{"compound": "orthorhombic BaScCuSe3", "space_group": "Cmcm, orthorhombic", "method": "r2SCAN", "average volume per atom [Å^3/atom]": 24.2}
{"compound": "magnetite (Fe3O4)", "space_group": "Fd-3m, cubic", "system": "+1% strain applied along the [110] axis", "method": "r2SCAN", "average volume per atom [Å^3/atom]": 10.4, "experiment": "unstrained Fe3O4 (Fd-3m): volume = 10.57 Å³/atom (diffraction)"}